Calculated properties

| Compound | Space group | Theory | Remark | Result | experiment |
|---|---|---|---|---|---|
| orthorhombic chrome carbide | - | r2SCANh | - | Cr spin magnetic moment m_s 2.22 Bohr magnetons; C spin magnetic moment m_s 0.17 Bohr magnetons | - |
| A15 trichromium silicide | - | SCAN | - | Cr spin magnetic moment m_s 1.07 Bohr magnetons | - |
| chromium tetraphosphide | C2/c | HSEsol | - | Cr spin magnetic moment m_s 1.68 Bohr magnetons | - |
| rhombohedral chromium tribromide | - | rVV10 | - | Cr spin magnetic moment m_s 2.77 Bohr magnetons | ordered moment = 2.83 μB (rhombohedral BiI3 type, for Cr, polarized neutron diffraction) |
| spinel cadmium chromium sulfide | - | optB86b-vdW | - | Cr spin magnetic moment m_s 2.72 Bohr magnetons | ordered moment = 3 μB (normal cubic spinel, single crystal, for Cr, 2 K, SQUID magnetometry) |
| clinopyroxene LiCrGe₂O₆ | P2₁/c | vdW-DF-cx | - | Cr spin magnetic moment m_s 2.30 Bohr magnetons | ordered moment = 2.33 μB (for Cr) |
| Ca3Cr2Si3O12 | Ia-3d | r2SCAN | - | Cr spin magnetic moment m_s 2.44 Bohr magnetons | - |
| 1T-chromium ditelluride | P3̄m1 | revPBE+D3 | D3 may have made this false | Cr spin magnetic moment m_s 2.57 Bohr magnetons | - |
| B20 chromium monosilicide | - | optB86b-vdW | - | Cr spin magnetic moment m_s 0.00 Bohr magnetons | - |
| spinel cadmium chromium selenide | - | PBEsol | - | Cr spin magnetic moment m_s 2.80 Bohr magnetons | - |
| monoclinic chromium(III) chloride | - | r2SCAN | - | Cr spin magnetic moment m_s 2.71 Bohr magnetons | CrCl3 (vacancy-ordered CdCl2 type): ordered moment = 3 μB (for Cr) |
| hexagonal chromium monohydride | P6₃/mmc | BEEF-vdW | - | Cr spin magnetic moment m_s 0.00 Bohr magnetons | - |
| chromium(III) sulfate | R3̄ | B3LYP | - | Cr spin magnetic moment m_s 2.44 Bohr magnetons | - |
| dichromium nitride | P3̄1m | r2SCAN | - | Cr spin magnetic moment m_s 1.99 Bohr magnetons | - |
| AlB2-type chromium diboride | - | MS2 | - | Cr spin magnetic moment m_s 1.52 Bohr magnetons | ordered moment = 0.5 μB (hexagonal C32 (AlB2-type), single crystal, for Cr, neutron scattering) |
| Cr7C3 | Pnma | PBE | - | Cr spin magnetic moment m_s 0.00 Bohr magnetons | - |
| chromium(II) chloride | Pnnm | r2SCAN0 | - | Cr spin magnetic moment m_s 3.48 Bohr magnetons | ordered moment = 3.68 μB (for Cr, 4.2 K) |
| Cr23C6 | Fm-3m | SCAN | - | Cr spin magnetic moment m_s 2.06 Bohr magnetons | - |
| rutile chromium dioxide | - | revTPSS | - | Cr spin magnetic moment m_s 1.74 Bohr magnetons | - |
| orthorhombic chromium arsenide | - | r2SCAN | - | Cr spin magnetic moment m_s 2.83 Bohr magnetons; As spin magnetic moment m_s 0.00 Bohr magnetons | ordered moment = 1.7 μB (orthorhombic MnP-type, powder, for Cr, neutron diffraction) |